Simulation summary

SrTaIr2Al [I-4m2], (100) surface, 6.3 Å film
functional: r²SCAN
DOS near E_F (about ±0.2 eV): 0.593 states/eV per atom

LaPd4In2, (101) slab, about 9 Å thick (on the ordered crystal's own axes), with Cd for the outermost In
functional: N12
DOS near E_F (about ±0.2 eV): 0.558 states/eV per atom

BaCu [No. 166]
functional: rev-vdW-DF2
DOS near E_F (about ±0.2 eV): 0.635 states/eV per atom
average electron speed at the Fermi level: 3.767 10⁵ m/s

Hf2Zr2Nb3N7(100) surface [No. 12], 9.9 Å film
functional: r²SCAN
remark: doubtful
DOS near E_F (about ±0.2 eV): 0.450 states/eV per atom

CaPtAl [Pbcm], (010) surface, 15.1 Å film
functional: GGA-PBEsol
DOS near E_F (about ±0.2 eV): 0.395 states/eV per atom

Ti2Ta2NbRu5 [No. 123]
functional: HSE
DOS near E_F (about ±0.2 eV): 0.323 states/eV per atom

SrPd2Sb2(100) surface [No. 129], 13.9 Å film
functional: r2SCAN+SOC
DOS near E_F (about ±0.2 eV): 0.453 states/eV per atom

Ca6AuAg [No. 139]
functional: r²SCAN
DOS near E_F (about ±0.2 eV): 0.891 states/eV per atom

RhNi3Al4(110) surface [No. 123], 6.1 Å film
functional: HSEsol
DOS near E_F (about ±0.2 eV): 0.364 states/eV per atom

Sc2TiRu3Si3(010) surface [No. 38], 17.4 Å film
functional: rev-vdW-DF2
DOS near E_F (about ±0.2 eV): 0.550 states/eV per atom

Ca3Pd4Bi2(110) surface [No. 12], 8.4 Å film
functional: r2SCAN+SOC
DOS near E_F (about ±0.2 eV): 0.461 states/eV per atom

LaIrSn3(100) surface [No. 107], 4.8 Å film
functional: GGA-PBEsol
DOS near E_F (about ±0.2 eV): 0.837 states/eV per atom

η-Mn3N2 [No. 139]
functional: GGA-PBEsol
remark: not the ground state
DOS near E_F (about ±0.2 eV): 0.709 states/eV per atom
DOS spin polarization near E_F: -30.12 %
maximum spin magnetic moment on a single atom: 2.446 Bohr magnetons
expt.: ordered moment = 3.4 μB (for Mn, 11 K, neutron powder diffraction)

NbNi3, (001) slab, about 14 Å thick
functional: GGA-PBEsol
DOS near E_F (about ±0.2 eV): 0.659 states/eV per atom

SrAg2GeSi(100) surface [No. 107], 8.7 Å film
functional: r2SCAN+rVV10
DOS near E_F (about ±0.2 eV): 0.340 states/eV per atom

Sc2RuZn4(100) surface [No. 129], 6.7 Å film
functional: HSE
DOS near E_F (about ±0.2 eV): 0.360 states/eV per atom

V3W3Cr2 [Immm], (010) surface, 10.7 Å film
functional: GGA-PBEsol
DOS near E_F (about ±0.2 eV): 0.799 states/eV per atom

beta-WB(100) surface, 9.5 Å film
functional: GGA-PBEsol
DOS near E_F (about ±0.2 eV): 0.443 states/eV per atom

IrPdGe2 [Pmn21]
functional: r²SCAN
DOS near E_F (about ±0.2 eV): 0.162 states/eV per atom

Sc6Cu5Zn(010) surface [No. 65], 13.7 Å film
functional: r2SCAN+D3(BJ)
DOS near E_F (about ±0.2 eV): 0.786 states/eV per atom

Nb5SiAs2(101) surface [No. 140], 11.4 Å film
functional: r²SCAN
DOS near E_F (about ±0.2 eV): 0.545 states/eV per atom

Ni5Si, (010) slab, about 11 Å thick
functional: LDA
DOS near E_F (about ±0.2 eV): 1.499 states/eV per atom
DOS spin polarization near E_F: -1.34 %
maximum spin magnetic moment on a single atom: 0.012 Bohr magnetons

ZrV2Te6 [C2/m]
functional: optB88-vdW
DOS near E_F (about ±0.2 eV): 0.696 states/eV per atom
DOS spin polarization near E_F: 62.52 %
maximum spin magnetic moment on a single atom: 1.510 Bohr magnetons

CrCo5Ga4 [No. 123]
functional: GGA-PBEsol
DOS near E_F (about ±0.2 eV): 0.621 states/eV per atom
DOS spin polarization near E_F: 51.58 %
shear modulus (VRH average): 80.37 GPa
Young's modulus (Voigt–Reuss–Hill average): 213.3 GPa
elastic constant C11: 273.8 GPa
elastic constant C12: 162.2 GPa

CrIrNi(010) surface [No. 11], 4.2 Å film
functional: GGA-PBEsol
DOS near E_F (about ±0.2 eV): 1.208 states/eV per atom

PdNi2Sn4(001) surface [No. 12], 10.1 Å film
functional: LDA
DOS near E_F (about ±0.2 eV): 0.596 states/eV per atom

La2Au6Al [No. 164]
functional: r2SCAN+SOC
DOS near E_F (about ±0.2 eV): 0.417 states/eV per atom

Cu2P(111) surface [No. 225], 15.6 Å film
functional: r2SCAN+D3(BJ)
DOS near E_F (about ±0.2 eV): 0.420 states/eV per atom

FeIr5 [No. 8]
functional: LDA
DOS near E_F (about ±0.2 eV): 1.161 states/eV per atom
DOS spin polarization near E_F: 11.82 %
maximum spin magnetic moment on a single atom: 2.497 Bohr magnetons

MnSnS4 [No. 10]
functional: LDA
DOS near E_F (about ±0.2 eV): 0.243 states/eV per atom
DOS spin polarization near E_F: -26.53 %
maximum spin magnetic moment on a single atom: 2.770 Bohr magnetons

TaSnSe4 [No. 12], ultrathin sheet, 2 layers
functional: HSE06+D3(BJ)
DOS near E_F (about ±0.2 eV): 0.352 states/eV per atom

Hf2TiSe4Te2 [Cm]
functional: rVV10
DOS near E_F (about ±0.2 eV): 0.282 states/eV per atom